Computed values

| Compound | Space group | Functional | Cell volume per atom [Å3/atom] | experiment |
|---|---|---|---|---|
| AuFe₂Rh | P4/mmm, No. 123 | r2SCAN | 14.0 | - |
| BiCrO₅Pa | C2/c, No. 15 | r2SCAN+U | 15.9 | - |
| AsHO₅Te | P2₁/c, No. 14 | r2SCAN+rVV10 | 12.4 | - |
| AlRu₄Ta₃ | P4/mmm, No. 123 | r2SCAN | 15.2 | - |
| AlSiY₂ | P2₁/m, No. 11 | r2SCAN | 23.5 | - |
| Au₅Sc | Cmmm, No. 65 | r2SCAN | 17.9 | - |
| double perovskite Ba₂MnMoO₆ | Fm-3m, No. 225 | r2SCAN+U | 13.8 | volume 13.62 Å³/atom (diffraction) |
| Ca₂Ge₃Pt | Fmmm, No. 69 | r2SCAN | 22.1 | Ca2Ge3Pt (P6/mmm): volume 21.75 Å³/atom (diffraction) |
| I₁₂MnTb₇ | R-3, No. 148 | r2SCAN+rVV10 | 36.6 | - |
| Rb2NaTlF6 | Fm-3m | r2SCAN | 17.0 | - |
| CaLaMgZn | P4mm, No. 99 | r2SCAN | 28.5 | - |
| C₁₅H₉BrCl₂O | P2₁, No. 4 | r2SCAN+rVV10 | 11.8 | - |
| Ta5Ga2C3 | R-3m | r2SCAN | 13.5 | - |
| Bi2NiHfO6 | P21/c | r2SCAN+U | 12.8 | - |
| Cs2AgVSe4 | Fddd | r2SCAN+rVV10 | 33.1 | - |
| GaLa₂Ni₂ | P4/mbm, No. 127 | r2SCAN | 21.1 | - |